At the PET-OMAD-S (machine-learned potential) level, BeO (P63/m) shows an average κL at 300 K of 82.28 W m-1 K-1, a κL perpendicular to c at 300 K of 55.95 W m-1 K-1, a c-axis lattice thermal conductivity at 300 K of 134.9 W m-1 K-1 and an average lattice thermal conductivity of the isotopically pure crystal at 300 K of 82.52 W m-1 K-1. In experiments on BeO (P63mc), the thermal conductivity is 272 W/(m K) (300 K, 99.5% BeO) and the thermal conductivity is 370 W/(m K) (300 K). In experiments on BeO (bromellite, P63mc), the thermal conductivity is 370 W/(m K) (in the basal plane).
At the DFT (PBEsol) level, Mo3WO12 (Cm) (-1.2% biaxial strain in the (001) plane) shows a cell volume per atom of 13.9 Å³/atom.
According to DFT-LDA, CaPtAl (P4/nmm) has an E_form of -0.95 eV/atom.
According to r²SCAN+D3(BJ), HfNbSe2Te2 (P-3m1) (with the lattice vectors of HfTiSe2Te2) (remark: without LO-TO splitting) has an ω_max(Γ) of 270 cm-1.
According to HSE06 hybrid DFT, Lu2AsBi (R-3m) (+2.4% biaxial strain in the (0001) plane, other dimensions held) has a N(E) within ~0.2 eV of EF of 0.102 states/eV per atom, a total energy per atom referenced to zero strain of 14.34 meV/atom and an average of the two in-plane principal stresses (tension taken as positive) of 3.442 GPa.
According to SevenNet-0 (machine-learned potential), Ga2BiPO8 (Cmmm) has an isotropic shear modulus μ (Hill approximation) of 72.57 GPa, a Young's modulus (Voigt–Reuss–Hill average) of 182.1 GPa, a Poisson's ratio (Voigt–Reuss–Hill average) of 0.255, a vL (polycrystal) of 5.760 km/s, a polycrystalline transverse sound velocity of 3.304 km/s and a Debye temperature ΘD from the average sound velocity of 498.0 K.
At the HSE06 hybrid DFT level, BaPt2Ni (R-3m) shows an E_form of -0.49 eV/atom.
At the HSE06 hybrid DFT level, Hf2Pd2LiAg (Amm2) shows a B0 of 122 GPa.